First-principles data

Formula, Symmetry, Case, Theory, Remark, Result, experimental value
Zn2HgCdSe4, R3m, -, rSCAN, doubtful: it includes the strain energy of another functional's geometry, E_form -0.64 eV/atom, -
ordered In0.5Al0.5P, I-42d, -, MS-PBEl, -, average volume per atom 23.3 Å^3/atom, -
Ti2ZnN, P63/mmc, "+2.4% uniaxial strain along [1-100], other dimensions held", MS0, -, computed band gap 0.00 eV, -
Au2Rb5CsBr4, C2/m, ε_biax = -1% in the (001) plane, r2SCAN+D4, -, average volume per atom 42.0 Å^3/atom, -
VGaBa2O6, Fm-3m, -, DFT-HSE06, doubtful, orientationally averaged effective hole mass (harmonic average) 1.494 m0, -
Zn4SrBa3O8, Pm, -, DD-RSH-CAM+SOC, -, computed band gap 5.28 eV, -
Ir7V, Fm-3m, -, SevenNet-0 (machine-learned potential), -, average volume per atom 14.4 Å^3/atom, -
Zn3LaMg4, P4/mmm, -, DFT (LDA), -, E_form -0.13 eV/atom, -
B2Al2P3Sb, R3m, -, DFT-PBEsol, -, lowest optical-branch frequency at the BZ center (negative for an imaginary mode) 19.74 1/cm, -
CaSrPBr, R3m, -, DFT-r2SCAN, -, mass density 3.350 g cm⁻³; mean distance to the closest neighbouring atom 2.991 Å; lattice parameter a 4.350 Å; c-axis length 21.65 Å; ⟨d⟩ from the P site to its 6 NNs 2.921 Å, -
NiBaAs, P-6m2, -, DFT-PBEsol, -, computed band gap 0.00 eV, -
La4S2TeSeH4, C2/m, ε_biax = -0.75% in the (010) plane, DFT-r2SCAN, -, strain energy 1.088 meV/atom; average in-plane stress (tensile positive) -1.190 GPa, -
cubic FeBaO3, -, -, DFT-r2SCAN, -, average volume per atom 12.2 Å^3/atom, "FeBaO3 (R3m): volume = 13.08 Å³/atom (293 K, diffraction)"
GaIrHfMg, F-43m, -, DFT-r2SCAN, -, highest Γ-point phonon frequency of the simulation cell 321.9 1/cm, -
InAlLa2Ba4O2, I4/mmm, -, LDA (VWN), -, density of electronic states g(E) within roughly 0.2 eV on either side of the Fermi level 0.836 states/eV per atom, -
InPt2Zr, Fm-3m, -, DFT-PBEsol, -, elastic stiffness c44 55.01 GPa; isotropic Poisson ratio (VRH) 0.435, -
CaCo2SiPb, I4mm, -, DFT-PBEsol, -, elastic stiffness c33 105.2 GPa; elastic stiffness c44 56.93 GPa; isotropic Poisson ratio (VRH) 0.265; polycrystalline longitudinal sound velocity 4.496 km s⁻¹; vt (polycrystal) 2.541 km s⁻¹; θD from the mean sound velocity 324.2 K, -
pyrite-type magnesium peroxide, -, "(001) biaxial strain, ε∥ = -1.5%, ε⊥ = 0", RS-DDH, -, computed lowest direct bandgap 8.430 eV, "MgO2 (Pa-3): optical gap = 4.41 eV (nanostructure, UV-Vis absorption)"
Sn2Pb2S3Te, Amm2, -, DFT (LDA), -, lowest optical-branch frequency at the BZ center (negative for an imaginary mode) -41.07 1/cm, -
Hg7Se5Te2, R-3m, -, DFT-r2SCAN, -, average volume per atom 24.9 Å^3/atom, -
CaLaCoNi, Amm2, -, DFT-PBEsol, -, average volume per atom 21.0 Å^3/atom, -
In2Ni4Ir2BC, I4/mmm, -, DFT-r2SCAN, without LO-TO splitting, highest Γ-point phonon frequency 853 1/cm, -
Sn2HgMgAs3P, P1, -, DFT-PBEsol, -, lowest optical-branch frequency at the BZ center (negative for an imaginary mode) 36.71 1/cm, -
Ag4Si, Cmmm, -, HSE03, -, density of electronic states g(E) within roughly 0.2 eV on either side of the Fermi level 0.322 states/eV per atom, -